## hcp zinc metal (space group P6_3/mmc)
r2SCAN+rVV10 results
calculated band gap: 0.0 eV
lab value: band gap 0 eV (a metal, no gap)

## Na3H6VO7 (space group R3)
DFT-LDA results
calculated band gap: 3.9 eV

## scandium orthoaluminate (ScAlO3) (space group Cm), (100)-plane biaxial strain: +2%
mBJ results
calculated band gap: 5.4 eV

## GeSc2Se2Te2 (space group Imm2), +1% [010] uniaxial strain
PBE0 results
calculated band gap: 1.6 eV

## ordered PbZr0.5Hf0.5O3 (space group P4/mmm), same cell size and shape as Pb2ZrTiO6
HSE results
calculated band gap: 3.4 eV

## potassium metaniobate (KNbO3) (space group P4mm)
GW (G0W0 from LDA) results
calculated band gap: 2.9 eV

## HfTa2C3 (space group Immm), -1.5% biaxial strain in the (001) plane, other dimensions held
LDA+SOC results
calculated band gap: 0.0 eV

## ordered TaW0.5Mo0.5Si4 (space group Cmm2)
GGA-PBE results
calculated band gap: 0.0 eV

## Zr2N2S (space group P63/mmc), -1.5% uniaxial strain along [1-100]
HSE06@PBE results
calculated band gap: 1.6 eV
lab value: Zr2N2S (P63/mmc): optical gap 2.9 eV (film, nanostructure, 99 nm, ellipsometry)

## Nb4Li2O11 (space group C2/m), under an applied pressure of 3 GPa
rev-vdW-DF2 results
calculated band gap: 2.6 eV

## ordered Ba0.5Sr0.5ZrO3 (space group P4/mmm), strained +3.6% in shear between [100] and [001]
GGA-PBEsol results
calculated band gap: 3.1 eV

## RuO4 (space group C2/c), +1.6% uniaxial strain along [001]
HSE06@PBE results
calculated band gap: 3.7 eV